{"formula": "TaCo2Al", "sg": "Fm-3m", "case": "-0.5% biaxial strain in the (001) plane", "xc": "DFT (PBEsol)", "V/N [Å³ per atom]": 12.8}
{"formula": "Pt5SSe8Te", "sg": "P3m1", "case": "+2.25% biaxial strain in the (0001) plane", "xc": "rev-vdW-DF2", "V/N [Å³ per atom]": 20.9}
{"formula": "In6P4AsSb", "sg": "P3m1", "xc": "DFT (r2SCAN)", "V/N [Å³ per atom]": 27.7}
{"formula": "ordered Cu2Al0.5In0.5S3", "sg": "Cm", "case": "ε_[001] = -2%, uniaxial", "xc": "DFT (r2SCAN)", "V/N [Å³ per atom]": 18.8}
{"formula": "ordered Si0.5Ge1.5N2O", "sg": "P1", "xc": "DFT (PBEsol)", "V/N [Å³ per atom]": 13.3}
{"formula": "niobium aluminum nitride (Nb3AlN)", "sg": "Cmcm", "xc": "DFT (r2SCAN)", "V/N [Å³ per atom]": 14.7}
{"formula": "intermetallic U2Hf", "sg": "P6/mmm", "xc": "DFT (PBEsol)", "V/N [Å³ per atom]": 19.6}
{"formula": "LuAsO3", "sg": "R3m", "xc": "DFT (PBEsol)", "V/N [Å³ per atom]": 16.3}
{"formula": "Ge3Si4C3", "sg": "R3m", "xc": "DFT (r2SCAN)", "V/N [Å³ per atom]": 15.0}
{"formula": "intermetallic OsRhPtNi", "sg": "Pmmm", "case": "(010) in-plane biaxial strain of +3.6%", "xc": "MACE-MPA-0 (machine-learned potential)", "V/N [Å³ per atom]": 14.3}
{"formula": "intermetallic MgTiPt6", "sg": "P4/mmm", "xc": "DFT (r2SCAN)", "V/N [Å³ per atom]": 15.1}
{"formula": "BeCu2SiS4", "sg": "I-4", "xc": "hybrid DFT (HSE06)", "V/N [Å³ per atom]": 16.8}
{"formula": "indium copper oxide (InCuO)", "sg": "P2_1/m", "xc": "DFT (PBEsol)", "V/N [Å³ per atom]": 16.5}
{"formula": "intermetallic HfZr4In", "sg": "P4/mmm", "xc": "DFT-LDA", "V/N [Å³ per atom]": 21.4}
{"formula": "Be2SnPbAs4", "sg": "I-4", "case": "at 3 GPa", "xc": "PET-MAD-S 1.6 (machine-learned potential)", "V/N [Å³ per atom]": 21.8}
{"formula": "beryllium copper oxide (BeCu3O4)", "sg": "P-43m", "xc": "AM05", "V/N [Å³ per atom]": 9.9}
{"formula": "MgGa2GeN4", "sg": "Amm2", "xc": "hybrid DFT (HSE06)", "V/N [Å³ per atom]": 11.6}
{"formula": "Hg7S2Te5", "sg": "R3m", "case": "at a pressure of 0.5 GPa", "xc": "PET-OMAD-S (machine-learned potential)", "V/N [Å³ per atom]": 31.5}
{"formula": "Sb2SSeTe", "sg": "C2/m", "xc": "PBEsol+D3", "V/N [Å³ per atom]": 26.6}
{"formula": "VPd3", "sg": "Fmmm", "case": "+2% biaxial strain in the (001) plane", "experiment": "unstrained VPd3 (I4/mmm): volume 14.34 Å³/atom (diffraction)", "xc": "PET-OMat-S (machine-learned potential)", "V/N [Å³ per atom]": 14.9}
{"formula": "intermetallic NpGa2", "sg": "Fd-3m", "xc": "DFT (PBEsol)", "V/N [Å³ per atom]": 18.2}
{"formula": "intermetallic Hf2MoPt", "sg": "P4/mmm", "xc": "PET-OMAD-S (machine-learned potential)", "V/N [Å³ per atom]": 17.7}
{"formula": "intermetallic AlW4", "sg": "I4/m", "xc": "HISS", "V/N [Å³ per atom]": 15.4}
{"formula": "ordered Cd0.5Mg0.5Se", "sg": "Cmc2_1", "xc": "PET-OMat-S (machine-learned potential)", "V/N [Å³ per atom]": 26.5}
{"formula": "BaAg2SiO3Se", "sg": "Cmm2", "case": "-2% biaxial strain in the (100) plane", "xc": "DFT (r2SCAN)", "V/N [Å³ per atom]": 17.5}
{"formula": "niobium phosphide (NbP2)", "sg": "C2/m", "case": "(010) in-plane biaxial strain of -3%", "xc": "HISS", "V/N [Å³ per atom]": 15.0}
{"formula": "niobium vanadium carbide (NbV7C8)", "sg": "P3m1", "xc": "DFT (PBEsol)", "V/N [Å³ per atom]": 9.9}
{"formula": "intermetallic Mo6SnGa", "sg": "P4/mmm", "xc": "PET-MAD-S 1.6 (machine-learned potential)", "V/N [Å³ per atom]": 15.9}
{"formula": "ordered Ti2GaSn2.5Ge0.5", "sg": "Cm", "xc": "DFT (PBEsol)", "V/N [Å³ per atom]": 18.6}
{"formula": "intermetallic Mo4Al3", "sg": "Fmmm", "xc": "MACE-MPA-0 (machine-learned potential)", "V/N [Å³ per atom]": 15.4}
{"formula": "platinum palladium ruthenium silicide (PtPdRu6Si4)", "sg": "Pm", "xc": "PET-OMat-S (machine-learned potential)", "V/N [Å³ per atom]": 13.5}
{"formula": "C10H12Br2CuN4O2", "sg": "P-1", "case": "at a pressure of 1 GPa", "experiment": "C10H12Br2CuN4O2 (P-1) at ambient pressure: volume 10.84 Å³/atom (123 K, diffraction)", "xc": "r2SCAN+D3(BJ)", "V/N [Å³ per atom]": 9.9}